{"compound": "Fe4Co3Pd", "space_group": "Im-3m", "system": "+1.5% uniaxial strain along [111]", "method": "LDA", "total magnetic moment per atom [μB/atom]": 2.02}
{"compound": "AgCrP2Se6", "space_group": "C2", "method": "r2SCAN+rVV10", "total magnetic moment per atom [μB/atom]": 0.30}
{"compound": "Gd2MnGa8", "space_group": "P4/mmm", "method": "PBE+U", "total magnetic moment per atom [μB/atom]": 1.08}
{"compound": "YBaCuFeO5", "space_group": "P4mm", "system": "-1.5% biaxial strain in the (001) plane", "method": "PBEsol", "total magnetic moment per atom [μB/atom]": 0.49}
{"compound": "MoTa2VO8", "space_group": "Cm", "system": "-1% biaxial strain in the (001) plane", "method": "HSEsol", "total magnetic moment per atom [μB/atom]": 0.25}
{"compound": "Nd2NiO4", "space_group": "I4/mmm", "system": "+2% biaxial strain in the (110) plane", "method": "PBEsol", "total magnetic moment per atom [μB/atom]": 0.80}
{"compound": "FeMnB", "space_group": "Ima2", "method": "PBEsol", "total magnetic moment per atom [μB/atom]": 0.43}
{"compound": "RhCoPt2", "space_group": "C2/m", "system": "-2% uniaxial strain along [001]", "method": "PBE", "total magnetic moment per atom [μB/atom]": 0.78}
{"compound": "FeCo", "space_group": "C2/m", "system": "on the lattice of RuCo", "method": "PBE", "total magnetic moment per atom [μB/atom]": 2.22, "observed": "unstrained Fe0.5Co0.5 (Pm-3m): saturation moment per atom 2.42 μB (magnetization)"}
{"compound": "VMoO5", "system": "2D slab, +1% uniaxial strain in its plane, at right angles to a shortest lattice vector", "method": "HSE03", "remark": "doubtful", "total magnetic moment per atom [μB/atom]": 0.14}
{"compound": "La4Mn3FeSi4", "space_group": "Pmm2", "system": "-3% biaxial strain in the (001) plane", "method": "PBEsol", "total magnetic moment per atom [μB/atom]": 0.47}
{"compound": "AgCdVO4", "space_group": "Pnma", "method": "PBE+U", "total magnetic moment per atom [μB/atom]": 0.00}
{"compound": "Fe7Sn4", "space_group": "P-6m2", "method": "LDA", "total magnetic moment per atom [μB/atom]": 1.29}
{"compound": "FePtNi6", "space_group": "Pmm2", "system": "-1.5% biaxial strain in the (001) plane, other dimensions held", "method": "PBE", "total magnetic moment per atom [μB/atom]": 0.86}
{"compound": "Fe5CoNi2B8", "space_group": "Pm", "method": "PBEsol", "total magnetic moment per atom [μB/atom]": 0.23}
{"compound": "MnPt5Ni6", "space_group": "P4/mmm", "system": "+1% biaxial strain in the (001) plane", "method": "PBEsol", "total magnetic moment per atom [μB/atom]": 0.72}
{"compound": "CdMnTe2", "space_group": "Pmmm", "method": "revTPSS", "total magnetic moment per atom [μB/atom]": 0.00}
{"compound": "RuNi2Cu2", "space_group": "C2/m", "system": "+3% biaxial strain in the (100) plane, other dimensions held", "method": "PBEsol", "total magnetic moment per atom [μB/atom]": 0.42}
{"compound": "ZrMo3Fe3Si6", "space_group": "Cmm2", "system": "at 10 GPa", "method": "PBE", "remark": "not the ground state", "total magnetic moment per atom [μB/atom]": 0.45}
{"compound": "Li2CrO2", "space_group": "P-3m1", "method": "revTPSS", "total magnetic moment per atom [μB/atom]": 0.40}
{"compound": "MoCu2Al", "space_group": "F-43m", "method": "LAK", "total magnetic moment per atom [μB/atom]": 0.57}
{"compound": "MnPd2Sb", "space_group": "P4/mmm", "system": "spins alternating (110) planes", "method": "PBE", "total magnetic moment per atom [μB/atom]": 0.00, "observed": "MnPd2Sb (Fm-3m): saturation moment per atom 1.1 μB (powder)"}
{"compound": "B20 MnSi", "space_group": "P213", "system": "-1.6% uniaxial strain along [111]", "method": "PBE", "total magnetic moment per atom [μB/atom]": 0.44, "observed": "unstrained MnSi (B20, P213): saturation moment per atom 0.2 μB (spontaneous moment per Mn; helimagnetic in zero field)"}
{"compound": "MnNiP2S6", "space_group": "C2", "system": "-3.6% biaxial strain in the (001) plane", "method": "LDA", "total magnetic moment per atom [μB/atom]": 0.30}